Simulation summary

In experiments on Si3N4 (amorphous), the band gap is 5.0 eV (stoichiometric). HSE06@PBE predicts that willemite-II silicon nitride has a theoretical band gap of 5.50 eV.
When NaNbO2 (P63/mmc) is measured, the volume is 11.01 Å³/atom (diffraction). DFT (PBE) predicts that NaNbO2 (R-3m) has a volume of 11.2 Å³/atom.